DFT results

- Ti2TaMoNb2C6 (C2), -1.5% biaxial strain in the (001) plane: PET-MAD-S 1.6 (machine-learned potential) (remark: without LO-TO splitting) highest zone-center phonon 692 cm-1
- Mg2HgGe (#225): DFT-LDA (remark: without LO-TO splitting) highest zone-center phonon 204 cm-1
- BaAgAuF6 (#5), [001]–[010] shear strain: +2.25%: r²SCAN (remark: without LO-TO splitting) highest zone-center phonon 600 cm-1
- rhombohedral perovskite lanthanum aluminate: r²SCAN+D3(BJ)-ATM (remark: without LO-TO splitting) highest zone-center phonon 775 cm-1
- VFe2 (#139): MACE-MPA-0 (machine-learned potential) (remark: without LO-TO splitting) highest zone-center phonon 220 cm-1
- orthorhombic perovskite potassium niobate, (001) plane strained biaxially by +2.4%, remaining dimensions unchanged: GGA-PBEsol (remark: without LO-TO splitting) highest zone-center phonon 570 cm-1 [observed: unstrained KNbO3 (orthorhombic perovskite, Amm2): highest zone-centre phonon 601 cm⁻¹ (ceramic, Raman)]
- Cs2KMoBrF5 (#107), +3% isotropic strain within the (001) plane: r²SCAN (remark: without LO-TO splitting) highest zone-center phonon 474 cm-1
- beta-gallium selenide, pressure: 2 GPa: r²SCAN+D3(BJ) (remark: doubtful: the differences between the cells may be largely numerical noise or rounding; without LO-TO splitting) highest zone-center phonon 324 cm-1 [observed: GaSe (hexagonal layered (beta), P63/mmc) at ambient pressure: highest zone-centre phonon 306.4 cm⁻¹ (single crystal, Raman scattering)]
- ordered Mg0.5Cd0.5S (#123): HSE (remark: without LO-TO splitting) highest zone-center phonon 275 cm-1
- TiPdGe (P-62m), +3.6% biaxial strain in the (0001) plane: HSE (remark: without LO-TO splitting) highest zone-center phonon 250 cm-1
- SrAl2Y (#225): PET-OMat-S (machine-learned potential) (remark: without LO-TO splitting) highest zone-center phonon 203 cm-1
- ordered MgNi2As0.5P1.5 (#38), [100]–[001] shear strain: +5.4%: GGA-PBEsol (remark: without LO-TO splitting) highest zone-center phonon 491 cm-1
- TiGe2O6 (#162): SevenNet-l3i5 (machine-learned potential) (remark: without LO-TO splitting) highest zone-center phonon 710 cm-1
- hydrogen (#194), pressure: 2 GPa: PET-MAD-S 1.6+D3(BJ) (machine-learned potential) (remark: without LO-TO splitting) highest zone-center phonon 4493 cm-1
- Ba2CoGa (#160), +1% strain applied along the [11-20] axis: HSE (remark: without LO-TO splitting) highest zone-center phonon 168 cm-1
- ZB indium phosphide, [001]–[110] shear strain: +5.4%: HSEsol (remark: without LO-TO splitting) highest zone-center phonon 313 cm-1 [observed: unstrained InP (zinc blende (B3), F-43m): highest zone-centre phonon 306.9 cm⁻¹ (confocal micro-Raman)]
- CeCuGe (#194), -0.8% isotropic strain within the (0001) plane: r²SCAN (remark: without LO-TO splitting) highest zone-center phonon 224 cm-1
- CuSiP2 (#122): GGA-PBEsol (remark: without LO-TO splitting) highest zone-center phonon 459 cm-1
- HfPbO4 (Pmmm): GGA-PBEsol (remark: without LO-TO splitting) highest zone-center phonon 713 cm-1
- CuAlSe2 (P42/m): GGA-PBEsol (remark: without LO-TO splitting) highest zone-center phonon 426 cm-1
- ordered Sc0.5Ga0.5N (#10): HSE (remark: without LO-TO splitting) highest zone-center phonon 729 cm-1
- D022 Pd3In: HSE (remark: without LO-TO splitting) highest zone-center phonon 200 cm-1
- RbKPtF6 (#149): GGA-PBEsol (remark: without LO-TO splitting) highest zone-center phonon 573 cm-1
- D022 tantalum trialuminide (#139), -0.5% isotropic strain within the (100) plane: HSE (remark: without LO-TO splitting) highest zone-center phonon 367 cm-1
- ordered AlP0.5As0.5 (#12): PET-OMAD-S (machine-learned potential) (remark: without LO-TO splitting) highest zone-center phonon 443 cm-1
- half-Heusler MgPtSb, +1% isotropic strain within the (110) plane: GGA-PBEsol (remark: without LO-TO splitting) highest zone-center phonon 239 cm-1
- Ba3Sc2ZrO9 (#164), +3% isotropic strain within the (11-20) plane: GGA-PBEsol (remark: without LO-TO splitting) highest zone-center phonon 678 cm-1
- ordered In0.5Ga0.5BN2 (#38), uniaxially strained by +3.6% along [010], zero transverse strain: GGA-PBEsol (remark: without LO-TO splitting) highest zone-center phonon 903 cm-1
- TiAlC2 (#123), at the lattice parameters of HfAlC2: PET-OMAD-S (machine-learned potential) (remark: without LO-TO splitting) highest zone-center phonon 567 cm-1
- cadmium indium selenide (#87): r²SCAN (remark: without LO-TO splitting) highest zone-center phonon 235 cm-1
- monoclinic hafnium molybdate (#15), uniaxially strained by +3% along [100], zero transverse strain: HSE (remark: without LO-TO splitting) highest zone-center phonon 1067 cm-1
- Cu2ZnTiS4 (#121): GGA-PBEsol (remark: without LO-TO splitting) highest zone-center phonon 411 cm-1